How well do first-principles methods describe γ-CuBr?

Longitudinal speed of sound
- calculated, AM05: 3.475 km/s
- calculated, r²SCAN: 3.51 km/s
- calculated, MACE-MPA-0 (machine-learned potential): 3.294 km/s
- calculated, LDA: 3.662 km/s
- calculated, PET-MAD-S 1.6 (machine-learned potential): 3.567 km/s
- calculated, PBE: 3.405 km/s
- calculated, SevenNet-0 (machine-learned potential): 3.521 km/s
- calculated, GFN1-xTB (tight binding): 3.703 km/s
- calculated, PBE+D3: 3.488 km/s
- calculated, LDA+U: 3.657 km/s
- calculated, rSCAN: 3.502 km/s
- calculated, PBEsol: 3.612 km/s
- calculated, PET-OMAD-S+D3(BJ) (machine-learned potential): 3.584 km/s
- calculated, PET-OMAD-S (machine-learned potential): 3.525 km/s
- experiment: 3.33 km/s (single crystal, low temperature, resonant Brillouin scattering)

C44
- calculated, revPBE: 17.7 GPa
- calculated, PBE0: 17 GPa
- calculated, r²SCAN: 17.1 GPa
- calculated, MACE-MPA-0 (machine-learned potential): 16.23 GPa
- calculated, HSE06: 17.2 GPa
- calculated, optB86b-vdW: 15.5 GPa
- calculated, SCAN: 18.8 GPa
- calculated, PBE+D3: 16.2 GPa
- calculated, BLYP: 18.4 GPa
- calculated, LDA: 16.55 GPa
- calculated, PBE: 17.39 GPa
- calculated, MS2: 16.5 GPa
- calculated, PBEsol: 18.62 GPa
- calculated, r2SCAN+D3: 16.5 GPa
- experiment: 14.7 GPa

Highest zone-center phonon (calculated without LO-TO splitting)
- calculated, RPBE: 95.1 cm⁻¹
- calculated, GFN1-xTB (tight binding): 168.6 cm⁻¹
- calculated, PBE+D3(BJ): 152.4 cm⁻¹
- calculated, BLYP: 93.7 cm⁻¹
- calculated, optB88-vdW: 126 cm⁻¹
- calculated, r²SCAN: 132.1 cm⁻¹
- calculated, vdW-DF3-opt2: 133 cm⁻¹
- calculated, LDA: 159.9 cm⁻¹
- calculated, AM05: 135 cm⁻¹
- calculated, HSEsol: 143 cm⁻¹
- calculated, LAK: 116 cm⁻¹
- calculated, SCAN: 126 cm⁻¹
- calculated, PBE: 119.4 cm⁻¹
- calculated, HSE06: 124.8 cm⁻¹
- experiment: 135 cm⁻¹ (77 K, inelastic neutron scattering)
- experiment: 138 cm⁻¹ (single crystal, 80 K, Raman)

Electron mass
- calculated, PBEsol+D3(BJ): 0.117 m_e
- calculated, revPBE: 0.151 m_e
- calculated, LDA: 0.099 m_e
- calculated, PBEsol: 0.113 m_e
- calculated, r²SCAN: 0.188 m_e
- calculated, PBE: 0.126 m_e
- calculated, revTPSS: 0.149 m_e
- calculated, GLLB-SC: 0.205 m_e
- calculated, AM05: 0.132 m_e
- calculated, rSCAN: 0.185 m_e
- calculated, r2SCAN+D3(BJ): 0.187 m_e
- calculated, GFN1-xTB (tight binding): 0.32 m_e
- calculated, PBE+U: 0.214 m_e
- experiment: 0.21 m_e (zinc blende)
- experiment: 0.2 m_e (zincblende)
- experiment: 0.25 m_e (cubic (Td), single crystal)

Volume
- calculated, PBE0: 23.46 Å³/atom
- calculated, SCAN: 22.35 Å³/atom
- calculated, r2SCAN0: 23.05 Å³/atom
- calculated, revPBE: 24.47 Å³/atom
- calculated, PET-MAD-S 1.6+D3(BJ) (machine-learned potential): 22.09 Å³/atom
- calculated, rev-vdW-DF2: 22.86 Å³/atom
- calculated, RPBE: 24.91 Å³/atom
- calculated, LDA: 21.29 Å³/atom
- calculated, HSE06: 23.53 Å³/atom
- calculated, revTPSS: 22.55 Å³/atom
- calculated, PBEsol: 21.82 Å³/atom
- calculated, PBE+SOC: 23.43 Å³/atom
- calculated, optB86b-vdW: 22.71 Å³/atom
- calculated, r²SCAN: 22.61 Å³/atom
- experiment: 23.03 Å³/atom (diffraction)
- experiment: 23.09 Å³/atom (diffraction)

C11
- calculated, BLYP: 43.9 GPa
- calculated, r²SCAN: 57.91 GPa
- calculated, LDA+U: 65.99 GPa
- calculated, PBE+U: 44.92 GPa
- calculated, r2SCAN+rVV10: 61 GPa
- calculated, SevenNet-0 (machine-learned potential): 57.08 GPa
- calculated, HSEsol: 59 GPa
- calculated, LDA: 74.5 GPa
- calculated, PBE0: 50.7 GPa
- calculated, r2SCAN+D4: 60 GPa
- calculated, PBEsol: 64.06 GPa
- calculated, BEEF-vdW: 42.8 GPa
- calculated, vdW-DF3-opt2: 56.5 GPa
- calculated, HSE06: 50.2 GPa
- experiment: 43.5 GPa